Computed values

epsilon-InSe [P-6m2], -1.6% biaxial strain in the (0001) plane by PET-OMAD-S+D3(BJ) (machine-learned potential) -> mean atomic volume 26.7 A^3/atom
Fe5Si3 [P6_3/mcm, #193], (0001)-plane biaxial strain: -1.2% by DFT-PBEsol -> mean atomic volume 10.8 A^3/atom [measured: unstrained Fe5Si3 (P63/mcm): volume 11.58 Å³/atom (diffraction)]